Computed values

ScSbTe2Se, atomically thin sheet / DFT-PBE (remark: doubtful) / ionisation energy 5.76 eV
In2Ga3Al3N8 (Pm), -1% biaxial strain in the (001) plane / mBJ / theoretical min. direct gap 1.977 eV
ordered Hf0.25Ti0.75O2 (Cm) / GFN1-xTB (tight binding) / electron effective mass m* 2.10 m₀
ordered AgCl0.6I0.4 (Immm), +2% biaxial strain in the (001) plane / DFT-PBE (remark: doubtful) / hole conductivity effective mass (directional harmonic mean) 0.618 m₀
marcasite-type OsSb2 / HSE06@PBE / theoretical VBM–CBM gap 0.70 eV [measured: band gap = 0.2 eV]
Mn2Pb3O6 (R-3c) / PBE+U / volume per atom 14.4 Å³ per atom
Si3GeN4SeO (P1) / DFT-PBEsol / volume per atom 13.1 Å³ per atom
Pb2Si6C7Ge (P3m1), -1.2% biaxial strain in the (0001) plane / rVV10 / density of states within about 0.4 eV of the Fermi energy 0.137 states/eV per atom
Zn2PbGeO6 (R3), on the lattice of Zn2SnGeO6 / DFT-HSE06 / theoretical VBM–CBM gap 2.18 eV
TlPO3 (P-421c), +1% uniaxial strain along [001], other dimensions held / DFT-PBEsol / electron effective mass m* 0.57 m₀
CoNiCu2 (P4mm) / MACE-MPA-0 (machine-learned potential) / G_VRH 71.89 GPa / aggregate Young's modulus Y (VRH) 187.4 GPa / C11 284.8 GPa / C12 69.82 GPa / C13 124.7 GPa / C33 223.0 GPa
CrLiOS (P3m1) / DFT-PBEsol (remark: not the ground state) / electron effective mass m* 0.75 m₀
Al2LuYO6 (P-3m1), -2.4% biaxial strain in the (0001) plane / DFT-PBEsol / E(ε) − E(0) 11.23 meV per atom / ⟨σ∥⟩ (tension positive) -6.736 GPa
Al2NP (R3m) / DFT-PBEsol / D_calc 2.747 g/cm3 / ⟨dNN⟩ 2.027 Å / cell parameter a 3.448 Å / cell length c 17.43 Å / avg. 1NN shell distance (Al site) 2.083 Å
HfSi3O8 (C2) / HSE06@PBE / theoretical VBM–CBM gap 6.82 eV
AlB2-type HfB2 (P6/mmm) / DFT-PBEsol / C33 480.3 GPa / C44 278.8 GPa / polycrystalline Poisson's ratio ν (Hill average) 0.129 / vL (polycrystal) 7.307 km s⁻¹ / isotropic aggregate VS 4.768 km s⁻¹ / Debye temperature derived from elastic moduli 728.4 K [measured: Poisson's ratio = 0.12 (298 K), Debye temperature = 499 K (calorimetric, low temperature, acoustic modes only convention, low-temperature heat capacity)]
BiNbLi2O6 (R-3), +3% uniaxial strain along [0001] / DFT-PBEsol / theoretical min. direct gap 1.647 eV
fcc Ni, -1.5% biaxial strain in the (111) plane / MACE-MPA-0 (machine-learned potential) / volume per atom 10.7 Å³ per atom [measured: unstrained Ni (Fm-3m): volume = 10.94 Å³/atom (diffraction)]
orthorhombic perovskite NaSbO3 / DFT-PBEsol (remark: doubtful; without LO-TO splitting) / maximum zone-center phonon frequency (no LO-TO splitting) 787 cm^-1
SnTiZn (P63/mmc) / RPBE (remark: doubtful: it includes the strain energy of another functional's geometry) / heat of formation -0.09 eV/atom
Pt2Ge3 (Pnma), +1.6% uniaxial strain along [001] / DFT-PBEsol / density of states within about 0.4 eV of the Fermi energy 0.256 states/eV per atom / E(ε) − E(0) 2.158 meV per atom / uniaxial stress (tension positive) 2.582 GPa
hcp Ag (P63/mmc) / DFT-PBEsol / lowest optical phonon frequency at Γ (imaginary shown as negative) 72.25 cm^-1
MnSnBi (Fmmm), -2.25% biaxial strain in the (010) plane / DFT (LDA) / density of states within about 0.2 eV of the Fermi energy 0.583 states/eV per atom / spin polarization near the Fermi level -7.77 % / maximum site-projected spin moment 3.212 Bohr magnetons / E(ε) − E(0) 8.752 meV per atom / ⟨σ∥⟩ (tension positive) -3.025 GPa
Zr2PbSrO6 (I-42m), +3% biaxial strain in the (001) plane / DFT-PBE (remark: doubtful) / electron effective mass m* 0.50 m₀
tetragonal ZrO2, +1% uniaxial strain along [001] / DFT-PBE / mean strain normal to the load axis -0.092 %
Zr7C3N4 (C2/m), +1.6% biaxial strain in the (001) plane, other dimensions held / DFT-PBE / ⟨dNN⟩ 2.329 Å / shortest N nearest-neighbour distance 2.324 Å / longest N bond length in the first coordination shell 2.385 Å
Hf3S5Te, atomically thin sheet / DFT-PBE / ionisation energy 5.84 eV
TaLiO3 (P4/mbm) / RPBE (remark: doubtful: it includes the strain energy of another functional's geometry) / energy per atom referenced to the Pnma structure -31.13 meV per atom
SrC2N2S2 (C2/c) / DFT-PBEsol / heat of formation -0.47 eV/atom
Sr3SiSe (P3m1), at 1 GPa / DFT-PBEsol / electron effective mass m* 0.30 m₀
4H-SiC (P63mc) / DFT (LDA) / volume per atom 10.1 Å³ per atom [measured: SiC (R3m): volume = 10.33 Å³/atom (diffraction)]
MoWV2O8 (P-6m2) / LDA+U / magnetic moment per atom 0.18 μB/atom